Simulation summary

Crystal & Symmetry & Case & Theory & Remark & Result & experimental value \\
\hline
wurtzite AlSb & P63mc & +0.5% biaxial strain in the (11-20) plane & SevenNet-l3i5 (machine-learned potential) & - & volume 30 Å³/atom & unstrained AlSb (F-43m): volume 28.86 Å³/atom (diffraction) \\
rock-salt YAs & Fm-3m & - & PBE & doubtful & Drude plasma energy (mean over directions) 2.302 eV; resistivity times mean free path, ρλ (mean over directions) 63.34 10⁻¹⁶ Ω m² & - \\
LiLaP2O7 & I-4m2 & on the lattice of LiLaSb2O7 & LDA & - & calculated band gap 0.0 eV & - \\
Cu2AgF4 & Cmmm & - & SevenNet-0 (machine-learned potential) & without LO-TO splitting & top optical phonon 490 cm-1 & - \\
Mg4Hg3O7 & R-3m & - & PBE & - & volume 12 Å³/atom & - \\
MgZrO3 & Cm & -1.2% biaxial strain in the (001) plane & rigid-ion Morse (force field) & - & energy relative to the unstrained cell 2.990 meV/atom; mean in-plane stress, positive in tension -3.311 GPa & - \\
Sc2GaAlN4 & Cm & - & PBE & - & volume 10 Å³/atom & - \\
FeMn2CGa & P4/mmm & - & PET-OMat-S (machine-learned potential) & - & elastic constant C44 67.09 GPa & - \\
TaMoAs2Cl2 & Cm & - & PBE+D3(BJ) & - & shortest distance from Cl to its first shell of neighbours 2.439 Å; longest distance from Cl to its first shell of neighbours 2.497 Å & - \\
GaAl2PAs2 & P3m1 & - & r2SCAN & - & hole mass (harmonic mean over directions) 0.224 m_e & - \\
titania(B) & - & -2% uniaxial strain along [010] & GFN1-xTB (tight binding) & - & volume 11 Å³/atom & unstrained TiO2 (P42/mnm): volume 10.41 Å³/atom (diffraction) \\
lanthanum lutetium oxide (LaLuO3) & P3m1 & +1.5% uniaxial strain along [11-20], other dimensions held & PBEsol & - & mean distance to the nearest neighbour 2.260 Å; shortest distance from La to its first shell of neighbours 2.334 Å; longest distance from La to its first shell of neighbours 2.629 Å & - \\
ZrSiC2 & R3m & +1.5% uniaxial strain along [0001] & PBEsol & - & energy relative to the unstrained cell 2.861 meV/atom; uniaxial stress, positive in tension 4.646 GPa & - \\
NbMoS4 & P-3m1 & +1.6% biaxial strain in the (0001) plane & r²SCAN+D3(BJ) & - & volume 19 Å³/atom & - \\
B11 TiAg & P4/nmm & - & rVV10 & - & calculated band gap 0.0 eV & - \\
PrNi2B2C & I4/mmm & +2.4% biaxial strain in the (110) plane & PBEsol & doubtful: the cells may be in different spin or electronic states, so their differences needn't come from the stated change & density of states within about 0.2 eV of the Fermi level 1.573 states/eV per atom; spin polarisation near the Fermi level 70.06 %; largest spin moment on one atom 1.746 μB; energy relative to the unstrained cell 11.29 meV/atom & - \\